BLYP predicts that AgAuCu4 (space group C2/m) (2 + 2 superlattice) (remark: doubtful: it includes the strain energy of another functional's geometry) has a formation energy of 0.1 eV per atom. PBEsol predicts that C4LaY (space group P4/nmm) (2:2 superlattice) has a formation energy of -0.2 eV per atom. LAK gives Sn2Ta3Zr (space group Fmm2) (remark: doubtful: it includes the strain energy of another functional's geometry) a formation energy of 0.2 eV per atom. optB86b-vdW predicts that Pd2Pt2V (space group P4/m) (1:1 superlattice) (remark: doubtful: it includes the strain energy of another functional's geometry) has a formation energy of -0.3 eV per atom. SCAN predicts that Cr6SnGe (space group P-3m1) (2 + 2 superlattice) (remark: doubtful: it includes the strain energy of another functional's geometry) has a formation energy of 0.2 eV per atom. mBEEF gives AgRhZr4 (space group Cmmm) (remark: doubtful: it includes the strain energy of another functional's geometry) a formation energy of -0.4 eV per atom. LDA predicts that AsCuSSi (space group R3m) (remark: doubtful: it includes the strain energy of another functional's geometry) has a formation energy of -0.3 eV per atom. LAK gives HfZrNi4Si4 (space group Cmmm) (1 + 1 superlattice) (remark: doubtful: it includes the strain energy of another functional's geometry) a formation energy of -0.7 eV per atom. PBEsol predicts that orthorhombic perovskite potassium metaniobate has a formation energy of -2.6 eV per atom. Experiment gives KNbO3 (Amm2) a formation enthalpy of -1336 kJ/mol (orthorhombic perovskite, powder, 298 K, oxide melt solution calorimetry with thermochemical cycle). AM05 predicts that tetragonal barium dioxide (space group I4/mmm) has a formation energy of -2.0 eV per atom. When it is measured, the formation enthalpy is -636.4 kJ/mol, or -2.199 eV/atom (298 K). PBEsol gives CeCoHSi (space group P4/nmm) a formation energy of -0.7 eV per atom. r2SCAN gives AgAuHfHgLi2 (space group Pc) (2:2 superlattice) a formation energy of -0.2 eV per atom. PBEsol gives wolframite-type scandium orthoniobate (space group P2/c) a formation energy of -3.2 eV per atom. r2SCAN predicts that Ag2GeTe4Zn (space group I-4) has a formation energy of -0.2 eV per atom. r2SCAN gives BaLa2N2O2Sr (space group R3m) (1:1 superlattice) a formation energy of -2.2 eV per atom. PBEsol gives L10 CoPt (space group P4/mmm) a formation energy of -0.1 eV per atom. PET-OMat-S (machine-learned potential) gives C11b AlCr2 (space group I4/mmm) a formation energy of -0.1 eV per atom. In the lab, it shows a formation enthalpy of -32.7 kJ/mol (C11). r2SCAN gives BaClHO (space group P63mc) a formation energy of -2.3 eV per atom. In the lab, BaCl2Ba(OH)2 (phase not stated) shows a formation enthalpy of -1824.4 kJ/mol (298 K). PET-MAD-S 1.6 (machine-learned potential) predicts that AuC2Rb (space group P4/mmm) has a formation energy of 0.1 eV per atom. RPA@r2SCAN predicts that AlSe (space group I4/mmm) has a formation energy of -0.7 eV per atom. PBEsol predicts that Ca2PtRhSi2 (space group P21/m) (2 + 2 superlattice) has a formation energy of -0.8 eV per atom. r2SCAN predicts that Ti2Co4IrPt (space group P4/mmm) (1 + 1 superlattice) has a formation energy of -0.4 eV per atom. PBEsol gives BaSr2TeS2 (space group Cc) a formation energy of -2.0 eV per atom. optB88-vdW gives Al2InNP2 (space group P3m1) (remark: doubtful: it includes the strain energy of another functional's geometry) a formation energy of -0.6 eV per atom. LDA predicts that Cs2TeSeS4 (space group P1) (remark: doubtful: it includes the strain energy of another functional's geometry) has a formation energy of -0.6 eV per atom. r2SCAN+rVV10 gives AgInTe2 (space group Pmn21) a formation energy of -0.3 eV per atom. In the lab, AgInTe2 (I-42d) shows a formation enthalpy of -123 kJ/mol. PET-MAD-S 1.6 (machine-learned potential) predicts that YZn2AlGa (space group P4/nmm) (1 + 1 superlattice) has a formation energy of -0.5 eV per atom. TPSS predicts that InSb2 (space group P6/mmm) (remark: doubtful: it includes the strain energy of another functional's geometry) has a formation energy of 0.0 eV per atom. PBEsol predicts that IrNi4 (space group I4/m) has a formation energy of 0.0 eV per atom. r2SCAN gives Al3CuSc2 (space group P3m1) a formation energy of -0.5 eV per atom. LDA predicts that AsIn3P2 (space group I-4m2) (remark: doubtful: it includes the strain energy of another functional's geometry) has a formation energy of -0.2 eV per atom.